First-principles data

rVV10 run on molybdenum pentafluoride (MoF5) (C2/m) finished: enthalpy of formation = -2.6 eV atom⁻¹; vs observed: formation enthalpy -1385 kJ/mol
r2SCAN0 run on NbPt3 (P21/m) finished: atomic volume = 15 Å3/atom; vs observed: volume 15.35 Å³/atom (diffraction)